We ran GGA-PBEsol on antifluorite Be2B in Fm-3m, #225 and found that its volume is 7.9 Å³ per atom. Measurements on it find a volume of 8.49 Å³/atom (diffraction). When MgRh2Al in P4/mmm, #123 is calculated with r²SCAN, the volume is 13.9 Å³ per atom. We ran GGA-PBEsol on PtAlGe in Pnma and found that its volume is 17.3 Å³ per atom. When Cs2AlH5 in I4mm, #107 is calculated with r²SCAN, the volume is 20.6 Å³ per atom. When SrGa2SiS6 in P1, #1 is calculated with r2SCAN+rVV10, the volume is 22.1 Å³ per atom. We ran r²SCAN on Er4Mg3Mo in I4/mmm, #139 and found that its volume is 24.9 Å³ per atom. We ran r2SCAN+rVV10 on Rb4Au3Cl in Im-3m, #229 and found that its volume is 32.1 Å³ per atom. We ran r²SCAN on K2SiOTe2 in P21, #4 and found that its volume is 32.0 Å³ per atom. We ran r²SCAN on Hf6OsTe2 in P-62m, #189 and found that its volume is 21.0 Å³ per atom. When SrIr2B2 in Fddd, #70 is calculated with r²SCAN, the volume is 15.3 Å³ per atom. Measurements on SrIr2B2 (Fddd) find a volume of 15.19 Å³/atom (diffraction). We ran r²SCAN on MgHfH4 in P4/mmm and found that its volume is 8.6 Å³ per atom. When Ca4MgRh3H12 in Im-3m, #229 is calculated with r²SCAN, the volume is 10.1 Å³ per atom.